| Crystal | Space group | Case | experiment | Functional | Remark | Average volume per atom [Å^3/atom] |
|---|---|---|---|---|---|---|
| Ba2 O9 Sr1 Ti3 | Cmmm | under 20 GPa | - | MACE-MPA-0 (machine-learned potential) | - | 11.7 |
| Ba1 O6 Sr1 Zr2 | P4/mmm | under 8 GPa | - | PET-OMat-S (machine-learned potential) | - | 14.2 |
| Pt4S3Se3Te2 | Pm | +1.6% uniaxial strain along [010] | - | PET-OMat-S (machine-learned potential) | doubtful: it relaxed to a cell whose proportions differ from the given one's by over 8% | 23.9 |
| Mo1 Nb1 Se8 Ta2 | Imm2 | - | - | PBE+D3(BJ) | - | 20.9 |
| cubic Ca3NAs | - | - | Ca3NAs (Pnma): volume = 21.59 Å³/atom (diffraction) | LDA | - | 20.4 |
| Ge2 Se2 Sn1 Te1 | I4/mmm | - | - | LDA | - | 24.5 |
| ScLuO3 | R3 | - | - | PBE | - | 12.9 |
| Ba2 Hf1 O6 Pb1 | P4/mmm | - | - | r2SCAN | - | 15.1 |
| Cd1 Mg1 O4 Zn2 | P3m1 | +1.5% biaxial strain parallel to (11-20) | - | PBE | - | 13.6 |
| A15 Mo3Ga | - | - | volume = 15.05 Å³/atom (45 K, diffraction) | SevenNet-0 (machine-learned potential) | - | 15.5 |
| N1 Zr2 | P42/mnm | -4.5% biaxial strain parallel to (001) | - | PET-OMat-S (machine-learned potential) | - | 15.2 |
| As1 Ga1 In1 Sb1 | R3m | +1.2% biaxial strain parallel to (0001) | - | PBE+D3(BJ) | - | 29.4 |
| ordered Ba0.5Sr0.5Al4 | Cmmm | uniaxially strained by +1.6% along [100] | - | PBEsol | - | 22.5 |
| Te1 Zn1 | - | -0.5% biaxial strain parallel to (001) | unstrained Te1 Zn1 (F-43m): volume = 28.22 Å³/atom (diffraction) | Stillinger-Weber (force field) | - | 28.3 |
| F10 Mg2 Ni1 Sr2 | C2/m | - | - | PBE+U | - | 12.8 |
| ordered Na0.4Li0.6F | I4/mmm | -3% biaxial strain parallel to (001) | - | PET-MAD-S 1.6 (machine-learned potential) | - | 9.5 |